Q: What does r²SCAN give for a substitutional fluorine impurity at the oxygen site (FO) (site 2 of 2) in hexagonal SiO2 (P6322) (1 in every 24 substituted)?
A: The ΔE_sub is 4.31 eV.

Q: What does r²SCAN give for a (100) slab of tetragonal BaNiS2 (P4/nmm) (t_film = 8.7 Å)?
A: The electronic DOS in a window of about ±0.2 eV centered on the Fermi energy is 0.656 states/eV per atom.

Experiment gives Au (fcc, Fm-3m) a work function of 5.37 eV ((110) face).
Q: What does r²SCAN give for the (110) surface of Au (Im-3m) (9.2 Å film)?
A: The E_vac − E_F is 5.13 eV.

Q: What does GGA-PBEsol give for a (11-20) slab of trigonal MgGeN2 (P3m1) (t_film = 9.6 Å)?
A: The IP is 4.86 eV.